First-principles data

In experiments on As2O3 (P21/c) at ambient pressure, the highest zone-centre phonon is 814 cm⁻¹ (Raman). According to r2SCAN, trigonal As2O3 (P31c) (pressure: 2.5 GPa) (remark: without LO-TO splitting) has a highest Γ-point phonon frequency of 771 cm⁻¹.